Calculated properties

compound  space group  system  functional  remark  result  lab value
tetragonal TiPdHg2  P4/mmm  -  DFT (PBEsol)  not the ground state  density of states within about 0.2 eV of the Fermi energy 1.072 states/eV per atom; spin polarization near EF 27.77 %; largest on-site spin moment 0.987 Bohr magnetons  -
tetragonal Cr3NiAl4  P4/mmm  -  DFT (r2SCAN)  -  calculated electronic band gap 0.00 eV  -
rhombohedral Mo3Ru4Zn  R-3m  -  r²SCAN+SOC  -  E_f 0.11 eV per atom  -
orthorhombic ZrO2  Pca21  under +4.5% shear between [010] and [100]  BLYP  doubtful  electron band mass 1.86 m_e  -
Mn2Au3Al  P4mm  -  DFT (r2SCAN)  -  density of states within about 0.2 eV of the Fermi energy 0.245 states/eV per atom; spin polarization near EF -2.85 %; largest on-site spin moment 4.223 Bohr magnetons  -
monoclinic WNb3S7Te  Pm  (001) biaxial strain, ε∥ = +2.4%, ε⊥ = 0  v2-sregTM  -  density of states within about 0.4 eV of the Fermi energy 0.578 states/eV per atom  -
rhombohedral ordered Hg0.5Zn0.5S0.5Te0.5  R3m  -  revTPSS  -  atomic volume 27.0 A^3/atom  -
orthorhombic Pb3CGe2  Imm2  P = 6 GPa  DFT (r2SCAN)  -  atomic volume 24.6 A^3/atom  -
2H-TaS2  -  +1.2% uniaxial strain parallel to [1-100]  HSEsol+SOC  -  calculated electronic band gap 0.00 eV  -
tetragonal Hf2Ti3CN4  I4mm  -  DFT (r2SCAN)  -  density of states within about 0.2 eV of the Fermi energy 0.369 states/eV per atom  -
CuAg  Pmma  -  DFT (LDA)  -  density of states within about 0.2 eV of the Fermi energy 0.328 states/eV per atom  -
O3-NaScO2  R-3m  under +2.25% shear between [0001] and [1-100]  TASK  -  E_onset (α = 10 μm⁻¹) 5.963 eV; reflectance at 589 nm 8.346 %; index of refraction n for 589 nm light 1.812; extinction coefficient at 589 nm 0.000; index of refraction n for 193 nm light 2.333; extinction coefficient at 193 nm 1.160  -
Ru2Ni3Al3Si2  Amm2  -  r²SCAN+rVV10+SOC  -  density of states within about 0.2 eV of the Fermi energy 0.282 states/eV per atom  -
orthorhombic VCu2  Immm  -  DFT (PBEsol)  -  mass density 8.347 g/cm^3; mean nearest-neighbour distance 2.441 Å; lattice constant a 2.441 Å; lattice constant b 3.852 Å; lattice parameter c 7.532 Å; average of the 12 shortest interatomic distances from the Cu site 2.560 Å  -
SiSn  P3m1  -  DFT (LDA)  -  atomic volume 26.2 A^3/atom  -
Sr2CdO2I2  C2/m  -  DFT (r2SCAN)  -  B0 34 GPa  -
rhombohedral MgGa2SnO6  R3  -  SevenNet-0 (machine-learned potential)  without LO-TO splitting  ω_max(Γ) 625 cm^-1  -
monoclinic ordered Al0.25Ga0.75P0.5As0.5  Cm  -  HSE06@PBE  -  calculated electronic band gap 2.00 eV  -
tetragonal ZrRh6Al  P4/mmm  (001) plane strained biaxially by -2%  mBEEF  -  density of states within about 0.2 eV of the Fermi energy 0.729 states/eV per atom  -
tetragonal Sc5RhPd4  P4/mmm  (100) plane strained biaxially by -2%  DFT (PBEsol)  -  atomic volume 16.9 A^3/atom  -
tetragonal MgAg2F8  I422  -  DFT (PBEsol)  -  atomic volume 12.9 A^3/atom  -
anti-CdCl2-type Cs2O  -  (0001) plane strained biaxially by -1.5%  DFT (PBEsol)  -  atomic volume 33.4 A^3/atom  unstrained Cs2O (R-3m): volume = 33.10 Å³/atom (diffraction)
C8H5BrN2O6  P-1  -  v2-sregTM  doubtful  electron band mass 9.13 m_e  -
trigonal ordered Hf0.5Zr0.5Sb0.5As0.5  P-3m1  -  AM05  doubtful: it includes the strain energy of another functional's geometry  E − E(P-6m2 ordering) 1.609 meV/atom  -